O2Si (P-3m1, No. 164) by r2SCAN+D3(BJ) (remark: without LO-TO splitting) → top zone-centre optical mode 864 1/cm; vs expt.: O2Si (P42/mnm): highest zone-centre phonon = 966.2 cm⁻¹ (Raman)
scandium aluminum nitride (ScAl2N3) (I-4m2, No. 119) by PBEsol (remark: doubtful) → hole eff. mass (directional harmonic avg.) 1.770 m₀
ordered InP0.25Sb0.75 (P3m1, No. 156) by mBEEF → heat of formation -0.2 eV/atom
intermetallic TaNbMo (Imma, No. 74), on the lattice of ZrNbMo by PBEsol → intrinsic resistivity at 300 K 20 uOhm cm
ceria (CeO2) (Fm-3m, No. 225) by r2SCAN+D3(BJ) → lowest optical phonon frequency at Γ (imaginary shown as negative) 273.2 1/cm, mean electronic dielectric constant ε∞ 6.908, mean long-wavelength refractive index 2.628, optical anisotropy Δn (ne − no) 0.000; vs expt.: electronic permittivity = 5.31 (fluorite), refractive index = 2.2 (cubic, at 5000 nm)
AsGaIn5P5 (P3m1, No. 156), -2% biaxial strain in the (11-20) plane by PBEsol → lowest optical phonon frequency at Γ (imaginary shown as negative) 30.45 1/cm
Ga7As6Sb (R3m) by PET-OMAD-S+D3(BJ) (machine-learned potential) → heat of formation -0.2 eV/atom
hafnium tin oxide (HfSn2O6) (P-31m, No. 162), -1.2% uniaxial strain along [0001] by HSE06 (remark: without LO-TO splitting) → top zone-centre optical mode 737 1/cm
Cd2MgPbSe6Zn2 (Cm, No. 8) by PBEsol → cell volume per atom 26 Å3/atom
intermetallic NiAg4 (I4/m, No. 87) by EAM (force field) → cell volume per atom 16 Å3/atom
KNa2O4Sb (I-42m, No. 121) by PBEsol → calculated minimum direct band gap 2.702 eV
silver indium sulfide (AgInS2) (Pmn21, No. 31) by PBEsol → N(E) within ~0.2 eV of EF 0.061 states/eV per atom
TiNiCo4 (F-43m) by LDA → N(E) within ~0.2 eV of EF 1.715 states/eV per atom, spin polarization P close to the Fermi level -67.45 %, maximum spin magnetic moment on a single atom 1.202 Bohr magnetons
TiTaZnC (R3m) by r²SCAN → heat of formation -0.5 eV/atom
AlBGaP3 (Imm2, No. 44) by r²SCAN (remark: without LO-TO splitting) → top zone-centre optical mode 652 1/cm
Al3B2P3As2 (R3m), +1.5% biaxial strain in the (0001) plane, other dimensions held by PBEsol → strain energy per atom 5.228 meV/atom, average in-plane stress (tensile positive) 3.071 GPa
Si4Ta3Te4Zr (I4mm, No. 107), -1.2% biaxial strain in the (001) plane by r2SCAN+D3(BJ) → length of lattice vector a 4.959 Å, c-axis lattice parameter 20.39 Å, crystal density 8.324 g/cm3, average nearest-neighbor distance 2.664 Å, distance from zirconium to the closest atom in its first coordination shell 2.737 Å, maximum first-shell bond length around zirconium 2.859 Å
Cd3Sb2 (P-3m1) by PBEsol (remark: without LO-TO splitting) → top zone-centre optical mode 118 1/cm
yttrium scandium indium nitride (YScInN3) (I4mm, No. 107), +1.6% biaxial strain in the (001) plane by r²SCAN → cell volume per atom 13 Å3/atom
magnesium platinum boride (Mg2Pt6B) (Fm-3m, No. 225) by HSE06 → lowest optical phonon frequency at Γ (imaginary shown as negative) 54.11 1/cm
NbAl (C2/m) by r2SCAN+SOC → N(E) within ~0.4 eV of EF 0.450 states/eV per atom
magnesium copper phosphide (MgCu4P2) (P42/mnm, No. 136), -0.8% biaxial strain in the (001) plane by r²SCAN → perpendicular strain ε⊥ along the (001) normal 0.820 %
intermetallic ZrTiMo (I4mm, No. 107) by r2SCAN-L → N(E) within ~0.2 eV of EF 1.500 states/eV per atom, avg. Fermi velocity vF 2.471 10⁵ m/s
calcium tin sulfide (CaSnS2) (P4/mmm, No. 123), +3% biaxial strain in the (001) plane by BEEF-vdW → strain energy per atom 15.60 meV/atom, average in-plane stress (tensile positive) 3.191 GPa